First-principles data

r²SCAN+U shifted to the HSE06 gap run on V₄O₇F₅ (P1, #1) finished: index of refraction at 43° to the b-axis for a wavelength of 589 nm = 1.76, refractive index at 589 nm for light polarized at 39° to a = 2.25, refractive index n for 589 nm light polarised at 33° to the c axis = 2.91
r²SCAN+rVV10 shifted to the HSE06 gap run on RbSb2F7 (P21/c) finished: refractive index at 589 nm normal to the bc plane = 1.62, n (E ∥ c, λ = 589 nm) = 1.65, b-axis refractive index at 589 nm = 1.67
r²SCAN+U shifted to the HSE06 gap run on Li4CoAlO6 (C2) finished: index of refraction at 589 nm for light polarized perpendicular to the ab-plane = 2.78, b-axis refractive index at 589 nm = 3.20, index of refraction along a at a wavelength of 589 nm = 3.23
r²SCAN shifted to the HSE06 gap run on AgCuPO4 (P21/c) finished: refractive index n for 589 nm light polarised at 42° to the c axis = 1.92, refractive index at 589 nm for light polarized at 33° to a = 2.12, b-axis refractive index at 589 nm = 2.12
r²SCAN+rVV10 shifted to the HSE06 gap run on PbAtF (P4/nmm) finished: ordinary refractive index at 589 nm = 2.83, n (E ∥ c, λ = 589 nm) = 2.43
r²SCAN+rVV10 shifted to the HSE06 gap run on RbCu2ZrCl8 (P-1) finished: refractive index n for 589 nm light polarised at 22° to the c axis = 1.71, index of refraction at 38° to the b-axis for a wavelength of 589 nm = 1.75, refractive index at 589 nm for light polarized at 14° to a = 1.93
r²SCAN shifted to the HSE06 gap run on PtPb₂F₈ (C2/m, #12) finished: refractive index at 589 nm for light polarized at 28° to a = 1.78, b-axis refractive index at 589 nm = 1.87, refractive index n for 589 nm light polarised at 60° to the c axis = 1.88
r²SCAN shifted to the HSE06 gap run on SnZnRb₂ (Cmcm, #63) finished: index of refraction along a at a wavelength of 589 nm = 3.53, b-axis refractive index at 589 nm = 5.20, n (E ∥ c, λ = 589 nm) = 3.98
r²SCAN+rVV10 shifted to the HSE06 gap run on LaCa₂LiSe₄ (P2/m, #10) finished: refractive index at 589 nm for light polarized at 44° to a = 2.49, b-axis refractive index at 589 nm = 2.51, refractive index n for 589 nm light polarised at 25° to the c axis = 2.56
r²SCAN shifted to the HSE06 gap run on MoAlInO₆ (P4₂nm, #102) finished: ordinary refractive index at 589 nm = 2.48, n (E ∥ c, λ = 589 nm) = 2.45
r²SCAN+U shifted to the HSE06 gap run on W₃Ce₂O₁₂ (C2/c, #15) finished: b-axis refractive index at 589 nm = 1.97, index of refraction at 589 nm approximately perpendicular to the bc-plane = 2.00, refractive index n for 589 nm light polarised at 5° to the c axis = 2.03
r²SCAN shifted to the HSE06 gap run on TiCr₂Na₂Se₆ (C2/m, #12) finished: refractive index at 589 nm for light polarized at 3° to a = 3.05, b-axis refractive index at 589 nm = 3.11, refractive index approximately perpendicular to (001) at a wavelength of 589 nm = 3.07
r²SCAN shifted to the HSE06 gap run on CaNb2O6 (Pbcn) finished: index of refraction along a at a wavelength of 589 nm = 2.18, b-axis refractive index at 589 nm = 2.11, n (E ∥ c, λ = 589 nm) = 2.15 [experiment: refractive index = 2.1 (fersmite, single crystal, middle principal value), refractive index = 2.19 (along c, immersion in S-Se melts)]
r²SCAN+rVV10 shifted to the HSE06 gap run on ZrSn2F8 (C2/m) finished: refractive index n for 589 nm light polarised at 32° to the c axis = 1.68, b-axis refractive index at 589 nm = 1.72, refractive index at 589 nm for light polarized at 16° to a = 1.76
r²SCAN+U shifted to the HSE06 gap run on FeP2O6 (C2/c) finished: refractive index at 589 nm for light polarized at 40° to a = 1.64, b-axis refractive index at 589 nm = 1.66, refractive index n for 589 nm light polarised at 11° to the c axis = 1.68
r²SCAN+rVV10 shifted to the HSE06 gap run on CsRbAuAs (Ama2) finished: index of refraction along a at a wavelength of 589 nm = 3.59, b-axis refractive index at 589 nm = 3.52, n (E ∥ c, λ = 589 nm) = 2.57
r²SCAN shifted to the HSE06 gap run on Eu₃P₃N₇ (P2/c, #13) finished: b-axis refractive index at 589 nm = 2.45, refractive index approximately perpendicular to (001) at a wavelength of 589 nm = 2.51, refractive index at 589 nm for light polarized at 7° to a = 2.62
r²SCAN+rVV10 shifted to the HSE06 gap run on PrCeNa₂Se₄ (P2/m, #10) finished: refractive index at 589 nm normal to the bc plane = 2.19, b-axis refractive index at 589 nm = 2.32, n (E ∥ c, λ = 589 nm) = 2.33
r²SCAN shifted to the HSE06 gap run on ordered Rb₀.₅K₁.₅SeO₄ (P3̄m1, #164) finished: ordinary refractive index at 589 nm = 1.58, n (E ∥ c, λ = 589 nm) = 1.60
r²SCAN+rVV10 shifted to the HSE06 gap run on C3HF6KO4S2 (C2/c) finished: index of refraction at 589 nm approximately perpendicular to the bc-plane = 1.52, b-axis refractive index at 589 nm = 1.58, refractive index n for 589 nm light polarised at 3° to the c axis = 1.64
r²SCAN+rVV10 shifted to the HSE06 gap run on Rb2CaCeSe4 (P2/m) finished: refractive index n for 589 nm light polarised at 34° to the c axis = 2.32, b-axis refractive index at 589 nm = 2.74, refractive index at 589 nm for light polarized at 16° to a = 2.75
r²SCAN+rVV10 shifted to the HSE06 gap run on SnInF₃ (Cmc2₁, #36) finished: index of refraction along a at a wavelength of 589 nm = 2.52, b-axis refractive index at 589 nm = 2.16, n (E ∥ c, λ = 589 nm) = 2.27
r²SCAN+rVV10 shifted to the HSE06 gap run on AsF3 (Pna21) finished: index of refraction along a at a wavelength of 589 nm = 1.57, b-axis refractive index at 589 nm = 1.61, n (E ∥ c, λ = 589 nm) = 1.58
r²SCAN+rVV10 shifted to the HSE06 gap run on ordered CsGaTe₀.₅S₁.₅ (Cm, #8) finished: b-axis refractive index at 589 nm = 2.06, refractive index at 589 nm for light polarized at 21° to a = 2.20, refractive index n for 589 nm light polarised at 13° to the c axis = 2.25
r²SCAN+rVV10 shifted to the HSE06 gap run on NpBr₆Cl (C2/m, #12) finished: refractive index at 589 nm for light polarized at 37° to a = 2.46, index of refraction at 11° to the b-axis for a wavelength of 589 nm = 2.51, refractive index n for 589 nm light polarised at 16° to the c axis = 2.63
r²SCAN+rVV10 shifted to the HSE06 gap run on C₁₃H₁₀Br₂FNO (P1̄, #2) finished: refractive index at 589 nm for light polarized at 37° to a = 1.78, refractive index n for 589 nm light polarised at 20° to the c axis = 1.89, index of refraction at 7° to the b-axis for a wavelength of 589 nm = 2.04
r²SCAN shifted to the HSE06 gap run on AlMg₁₄CuO₁₆ (Pmmm, #47) finished: index of refraction along a at a wavelength of 589 nm = 1.73, b-axis refractive index at 589 nm = 1.71, n (E ∥ c, λ = 589 nm) = 1.72
r²SCAN shifted to the HSE06 gap run on NaPuO₅As (C2/c, #15) finished: refractive index at 589 nm normal to the bc plane = 1.74, b-axis refractive index at 589 nm = 1.78, n (E ∥ c, λ = 589 nm) = 2.12
r²SCAN shifted to the HSE06 gap run on NpMg₂Na₃O₆ (C2/m, #12) finished: refractive index approximately perpendicular to (001) at a wavelength of 589 nm = 1.77, refractive index at 589 nm for light polarized at 7° to a = 1.84, b-axis refractive index at 589 nm = 1.85
r²SCAN shifted to the HSE06 gap run on Ca₃Si₂As₄ (C2/c, #15) finished: refractive index at 589 nm for light polarized at 17° to a = 3.54, refractive index n for 589 nm light polarised at 15° to the c axis = 3.67, b-axis refractive index at 589 nm = 3.84
r²SCAN shifted to the HSE06 gap run on V₂DyRb₃O₈ (P3̄m1, #164) finished: ordinary refractive index at 589 nm = 1.84, n (E ∥ c, λ = 589 nm) = 1.90
r²SCAN+rVV10 shifted to the HSE06 gap run on Tl₂RbClF₂ (P2₁/m, #11) finished: refractive index n for 589 nm light polarised at 4° to the c axis = 1.91, b-axis refractive index at 589 nm = 2.00, index of refraction at 589 nm approximately perpendicular to the bc-plane = 2.04